With PBE+D3, we obtain for a (110)-oriented film of CdGeAs2 (cadmium germanium arsenide) (~8 Å thick, indexed on the ordered crystal's axes, outermost As replaced by N) an IP of 4.8 eV.

Calculations on the (11-20) rhombohedral germanium monotelluride surface (10.4 Å thick film) with HSE06@PBE yield an IP of 4.8 eV.

Calculations on the (010) Br1 Cl1 Cs2 O6 surface (space group Cm) (12.8 Å thick film) with PBE+D4 yield an IP of 6.5 eV.

Calculations on the (11-20) surface of Cd3SSeTe (space group P3m1) (8.7 Å film) with DFT-PBE yield an IP of 5.5 eV.

Calculations on a sheet of WO2 (space group P63/mmc) (4 layers) with DFT (LDA) yield an IP of 6.4 eV.

With hybrid DFT (HSE06), we obtain for the (001) surface of Na2CuInP2 (space group P-4m2) (7.1 Å film) an IP of 2.5 eV.

Calculations on a freestanding sheet of BN (boron nitride) (space group Fmm2) (3-layer-thick film) with DFT (LDA) yield an IP of 6.0 eV.

With r2SCAN+rVV10, we obtain for a freestanding sheet of Mo1 O4 W1 (space group Cm) (2-layer-thick film) an IP of 6.7 eV.

Calculations on the (010) Ge1 O4 Si1 surface (space group Cmmm) (6.1 Å thick film) with DFT-PBE yield an IP of 7.8 eV.

Calculations on the (100) tetragonal rutile stannic oxide surface (11.9 Å thick film) with DFT-PBEsol yield an IP of 8.1 eV. Experiment gives SnO2 (P42/mnm) an ionisation energy of 8.6 eV.

Calculations on a sheet of In2TeSe (space group R3m) (1 layer) with revPBE+D3 (remark: doubtful) yield an IP of 5.1 eV.

Calculations on a freestanding sheet of Br1 Co1 S1 (space group Pmmn) (2-layer-thick film) with DFT (r2SCAN) yield an IP of 6.1 eV.

With HSEsol, we obtain for the (11-20) Cd1 Hg1 S1 Se1 surface (space group R3m) (4.2 Å thick film) an IP of 6.2 eV.

Calculations on a freestanding sheet of Mo4 S3 Se5 with DFT (r2SCAN) (remark: doubtful) yield an IP of 5.6 eV.

Calculations on the (0001) surface of alpha-quartz SiO2 (space group P3221) (9.1 Å film) with HSE06@PBE yield an IP of 9.7 eV. Experimentally, SiO2 (amorphous) has an ionisation energy of 9.4 eV.

Calculations on the (110) Cl1 Cs1 I1 Tl1 surface (space group P4mm) (7.0 Å thick film) with DFT-PBE yield an IP of 5.0 eV.

Calculations on the (11-20) Mg2 S3 Se1 Zn2 surface (space group P3m1) (7.9 Å thick film) with DFT-PBEsol yield an IP of 6.0 eV.

With PBE+D4, we obtain for a (110)-oriented film of CdSe (cadmium selenide) (thickness of about 13 Å, with substitution of the outermost Se by Te) an IP of 5.2 eV.

With DFT-PBE, we obtain for the (100) As5 Ga4 In1 surface (space group Imm2) (8.3 Å thick film) an IP of 5.0 eV.

With DFT-PBE, we obtain for the (111) surface of Li2O (space group Fm-3m) (10.7 Å film) an IP of 3.9 eV.

Calculations on a (001) slab of RuS2 (ruthenium disulphide) (space group Pnnm) (19.8 Å thick film) with DFT-PBE yield an IP of 4.9 eV.

Calculations on the (110) Ga1 In1 Se4 Tl2 surface (space group P2/m) (13.6 Å thick film) with DFT-PBEsol yield an IP of 4.7 eV.

With HSE06@PBE, we obtain for a freestanding sheet of Mo1 S1 Te1 (space group Cm) (3-layer-thick film) (remark: doubtful) an IP of 4.9 eV.

With HSE06@PBE, we obtain for the (100) Br1 I5 Rb2 Si1 surface (space group I4mm) (15.8 Å thick film) an IP of 6.3 eV.

With DFT-PBEsol, we obtain for a (100) slab of CsPbBr3 (cesium lead tribromide) (space group I4/mcm) (16.2 Å thick film) an IP of 5.8 eV. Measurements on CsPbBr3 (orthorhombic perovskite, Pnma) find an ionisation energy of 5.61 eV (film, UPS).

Calculations on the (110) half-Heusler lithium zinc nitride surface (5.2 Å thick film) with DFT-PBE yield an IP of 4.1 eV.

Calculations on a freestanding sheet of Hf2 S6 Sn1 (space group C2/m) (1-layer) with r2SCAN+D3(BJ) yield an IP of 6.9 eV.

Calculations on the (10-10) wurtzite zinc(II) sulfide surface (13.1 Å thick film) with HSE06@PBE yield an IP of 6.8 eV. When ZnS (phase not stated) is measured, the ionisation energy is 7.5 eV.

With LAK, we obtain for a sheet of WSSe (space group R3m) (1 layer) (remark: doubtful) an IP of 5.2 eV.

Calculations on the (001) β-TaNO surface (5.1 Å thick film) with DFT-PBE yield an IP of 6.4 eV.

With DFT-PBE, we obtain for the (001) Al2 Ga2 O8 Si1 surface (space group C2/m) (15.0 Å thick film) an IP of 6.6 eV.

Calculations on a (110)-oriented film of K2SiF6 (potassium silicofluoride) (thickness ≈ 12 Å) with hybrid DFT (HSE06) yield an IP of 10.0 eV.